At the RPBE level, hafnium indium carbide MAX phase shows a longitudinal sound speed of 4.68 km s⁻¹, a transverse acoustic velocity of 2.85 km s⁻¹ and a characteristic Debye temperature Θ of 355 K. Experimentally, Hf2InC (P63/mmc) has a Debye temperature of 330 K (211 MAX phase, calorimetric).
According to HSEsol, matlockite-type lead bromide fluoride has a cell volume per atom of 21.6 Å³/atom. Experiment gives PbBrF (P4/nmm) a volume of 22.10 Å³/atom (diffraction).
According to DFT (PBE), SrCrO4 in P21/c has an E_form of -2.42 eV atom⁻¹. In the lab, SrCrO4 (P21/c) shows a formation enthalpy of -1435 kJ/mol (monoclinic).
According to RPBE, CaMn2O4 in Pbcm has a unit-cell parameter a of 3.332 angstrom, a lattice parameter b of 10.293 angstrom and a lattice parameter c of 9.775 angstrom. Experiment gives it a = 3.127, b = 9.899, c = 9.627 Å (2 K, diffraction, on the paper's own axes).
According to revPBE+D3, Tl2TeI6 in P2_1/c (remark: D3 may have made this false) has an E_form of -0.42 eV atom⁻¹.
At the optB88-vdW level, EuO in Fm-3m shows an isotropic modulus of rigidity of 65.8 GPa, an E_iso of 163 GPa, a Poisson coefficient ν in the isotropic approximation of 0.241, an elastic constant C11 of 220 GPa, an elastic constant C12 of 47.9 GPa and an elastic constant C13 of 47.9 GPa. Experiment gives EuO (Fm-3m) a C11 of 192 GPa (single crystal, 78 K, ultrasonic velocities) and a C12 of 42 GPa (ultrasonic velocity).
At the r²SCAN-L level, cadmium dichloride in R-3m (remark: without LO-TO splitting) shows a highest-frequency Γ mode without LO–TO splitting of 220 1/cm.
According to PBE0, NASICON-type RbTi2(PO4)3 has a calculated direct band gap of 5.27 eV.
According to optB88-vdW, alpha-stannous sulfide in Pnma has a unit-cell parameter a of 11.405 angstrom, a lattice parameter b of 4.029 angstrom and a lattice parameter c of 4.412 angstrom. When it is measured, a = 11.201, b = 3.988, c = 4.332 Å (powder XRD, on the paper's own axes).
According to DFT (PBE), orthorhombic silver metaniobate in Pbcm has an E_form of -1.84 eV atom⁻¹.
At the HSE06+D3 level, tetragonal CsPb2Br5 in I4/mcm shows a bulk elastic modulus of 19 GPa. As measured, it has a bulk modulus of 11.5 GPa (tetragonal layered, high-pressure diffraction).
At the LAK level, rock-salt AgCl in Fm-3m shows a bulk elastic modulus of 46 GPa. In the lab, it shows a bulk modulus of 44.2 GPa (single crystal, 298 K, from single-crystal elastic constants).
At the r²SCAN0 level, tetragonal ADA (monoammonium arsenate) shows an E_form of -0.95 eV atom⁻¹. In experiments on NH6AsO4 (I-42d), the formation enthalpy is -1052 kJ/mol (298 K).
According to BLYP, diopside (calcium magnesium disilicate) in C2/c has an isotropic modulus of rigidity of 59.3 GPa, an E_iso of 146 GPa, a Poisson coefficient ν in the isotropic approximation of 0.229, an elastic constant C11 of 168 GPa, an elastic constant C12 of 53.7 GPa and an elastic constant C13 of 44.8 GPa. As measured, it has a shear modulus of 67 GPa (pyroxene, 300 K), a Young's modulus of 160.3 GPa (diopside) and a Poisson's ratio of 0.26 (diopside, isotropic mean value for mineral).
According to B3LYP, rutile magnesium difluoride in P4_2/mnm has a bulk elastic modulus of 99 GPa. Experiment gives MgF2 (P42/mnm) a bulk modulus of 102 GPa (298 K).
According to rev-vdW-DF2, half-Heusler ZrCoSb in F-43m has an elastic constant C33 of 276 GPa, an elastic constant C44 of 67.8 GPa and an elastic constant C66 of 67.8 GPa.